DFT results

crystal; space group; case; measured; method; remark; result
SrZrAu2Ga2; #44; pressurized to 0.5 GPa; -; revTPSS; -; electronic DOS in a window of about ±0.2 eV centered on the Fermi energy 0.605 states/eV per atom
As2P5I3; #8; pressurized to 2 GPa; -; LDA; doubtful; electronic DOS in a window of about ±0.2 eV centered on the Fermi energy 0.331 states/eV per atom
W2CSi; #166; pressurized to 1.5 GPa; -; PBEsol; -; "electronic DOS in a window of about ±0.2 eV centered on the Fermi energy 0.614 states/eV per atom; average electron speed at the Fermi level 5.188 10⁵ m/s"
TiNbSiGe; Pmm2; +2% biaxial strain in the (001) plane, other dimensions held; -; r2SCAN; -; "electronic DOS in a window of about ±0.2 eV centered on the Fermi energy 0.513 states/eV per atom; ΔE vs. the undeformed cell 14.99 meV atom⁻¹; half-trace of the in-plane stress tensor (compression negative) 7.365 GPa"
WC-type NbN; #187; -; NbN (Fm-3m): plasma energy 7.17 eV (film, 295 K, Drude-Lorentz fit to published optical spectra), plasma energy 9.15 eV (film, Drude-Lorentz fit to a published dielectric function); PBEsol; -; "electronic DOS in a window of about ±0.2 eV centered on the Fermi energy 0.117 states/eV per atom; orientationally averaged unscreened plasma frequency 1.567 eV; ab-plane unscreened plasma frequency 1.660 eV; c-axis Drude plasma frequency 1.363 eV; direction-averaged ρλ 61.22 10⁻¹⁶ Ω m²; product of resistivity and electron mean free path in the ab plane 55.08 10⁻¹⁶ Ω m²"
C1b MnPtSn; -; pressurized to 3 GPa; MnPtSn (cubic half-Heusler, F-43m) at ambient pressure: ordered moment 3.52 μB (for Mn, 2 K, powder neutron diffraction); PBE; -; "electronic DOS in a window of about ±0.2 eV centered on the Fermi energy 0.626 states/eV per atom; average electron speed at the Fermi level 5.141 10⁵ m/s; spin polarization around the Fermi energy -23.10 %; largest atomic spin magnetic moment 3.666 μ_B"
PbGeMo2Te6; #146; under biaxial strain of +2% in the (0001) plane; -; rev-vdW-DF2; -; "electronic DOS in a window of about ±0.2 eV centered on the Fermi energy 0.422 states/eV per atom; spin polarization around the Fermi energy 76.12 %; largest atomic spin magnetic moment 1.904 μ_B; ΔE vs. the undeformed cell 4.846 meV atom⁻¹; half-trace of the in-plane stress tensor (compression negative) 1.408 GPa"
K2OsCl3Br3; #42; -; -; PBE; -; "electronic DOS in a window of about ±0.2 eV centered on the Fermi energy 0.527 states/eV per atom; spin polarization around the Fermi energy -99.49 %; largest atomic spin magnetic moment 1.108 μ_B"
NiAl2; #71; -2.4% equibiaxial strain in (001), other strain components zero; -; PBEsol; -; "electronic DOS in a window of about ±0.2 eV centered on the Fermi energy 0.277 states/eV per atom; average electron speed at the Fermi level 7.406 10⁵ m/s; ΔE vs. the undeformed cell 14.03 meV atom⁻¹; half-trace of the in-plane stress tensor (compression negative) -7.447 GPa"
Sn3Se2Te4; #156; -; -; r2SCAN+rVV10; -; electronic DOS in a window of about ±0.2 eV centered on the Fermi energy 0.471 states/eV per atom
tetragonal Mo2B; #140; -; -; PBEsol; -; electronic DOS in a window of about ±0.2 eV centered on the Fermi energy 0.699 states/eV per atom
Ta2Nb3C5; Immm; -; -; LAK; doubtful; electronic DOS in a window of about ±0.2 eV centered on the Fermi energy 0.322 states/eV per atom
Hf6FeGa2; P-62m; -; -; PBE; -; electronic DOS in a window of about ±0.2 eV centered on the Fermi energy 1.033 states/eV per atom
ZrSnSe4; -; sheet; -; revPBE; -; electronic DOS in a window of about ±0.2 eV centered on the Fermi energy 0.199 states/eV per atom
HfNbS4; -; sheet, biaxial in-plane strain ε = +1%; -; PBE; -; electronic DOS in a window of about ±0.2 eV centered on the Fermi energy 0.411 states/eV per atom
PdCu2AuSn2; #107; -; -; LAK; -; electronic DOS in a window of about ±0.2 eV centered on the Fermi energy 0.267 states/eV per atom
Co3PdSi4; #146; under biaxial strain of -2% in the (10-10) plane; -; WC; -; "electronic DOS in a window of about ±0.2 eV centered on the Fermi energy 0.412 states/eV per atom; ΔE vs. the undeformed cell 10.65 meV atom⁻¹; half-trace of the in-plane stress tensor (compression negative) -7.800 GPa"
ordered Zr0.5Ti0.5Ir2; #216; pressurized to 10 GPa; -; BLYP; -; electronic DOS in a window of about ±0.2 eV centered on the Fermi energy 1.064 states/eV per atom
ScNbSe2Te2; #187; -; -; r2SCAN+D3(BJ); -; electronic DOS in a window of about ±0.2 eV centered on the Fermi energy 0.970 states/eV per atom
CaSc2NbO6; #155; -; -; PBE; -; electronic DOS in a window of about ±0.2 eV centered on the Fermi energy 0.426 states/eV per atom
FeAu2Ni; #123; at the lattice parameters of FePt2Ni; -; PBE; -; "electronic DOS in a window of about ±0.2 eV centered on the Fermi energy 1.334 states/eV per atom; average electron speed at the Fermi level 1.990 10⁵ m/s; spin polarization around the Fermi energy -78.85 %; largest atomic spin magnetic moment 3.005 μ_B"
MnFePtNi; #65; -; -; AM05; -; "electronic DOS in a window of about ±0.2 eV centered on the Fermi energy 1.301 states/eV per atom; spin polarization around the Fermi energy 1.20 %; largest atomic spin magnetic moment 2.999 μ_B"
W2MoCrN4; #164; -; -; WC; doubtful; electronic DOS in a window of about ±0.2 eV centered on the Fermi energy 0.451 states/eV per atom
CoAgAl2; #123; -; -; r2SCAN; -; "electronic DOS in a window of about ±0.2 eV centered on the Fermi energy 0.224 states/eV per atom; average electron speed at the Fermi level 9.092 10⁵ m/s; spin polarization around the Fermi energy 18.66 %; largest atomic spin magnetic moment 0.780 μ_B"
CuCl2; #58; under biaxial strain of -1% in the (010) plane; CuCl2 (C2/m): ordered moment 0.5 μB (for Cu, at 2 K, by neutron diffraction, on a powder); LDA; -; "electronic DOS in a window of about ±0.2 eV centered on the Fermi energy 0.959 states/eV per atom; largest atomic spin magnetic moment 0.000 μ_B"
AuAg3; #65; -; -; LDA; -; electronic DOS in a window of about ±0.2 eV centered on the Fermi energy 0.271 states/eV per atom
Nb2CSi; #59; -; -; r2SCAN; -; electronic DOS in a window of about ±0.2 eV centered on the Fermi energy 0.507 states/eV per atom
RuCoSi2; #4; -; -; PBE; -; "electronic DOS in a window of about ±0.2 eV centered on the Fermi energy 0.323 states/eV per atom; spin polarization around the Fermi energy -19.11 %; largest atomic spin magnetic moment 0.805 μ_B"
Ru4Mo3; #166; -; -; LDA; -; electronic DOS in a window of about ±0.2 eV centered on the Fermi energy 1.200 states/eV per atom
Hf2Ti3SiCN3; Imm2; on the lattice of Hf2Zr3SiCN3; -; PBE; -; electronic DOS in a window of about ±0.2 eV centered on the Fermi energy 0.393 states/eV per atom
TiIrO4; #65; [001] axis strained uniaxially by +1.5%; -; r2SCAN; -; electronic DOS in a window of about ±0.2 eV centered on the Fermi energy 0.375 states/eV per atom
Ge2InSbTe5; #156; -; -; rev-vdW-DF2; -; electronic DOS in a window of about ±0.2 eV centered on the Fermi energy 0.335 states/eV per atom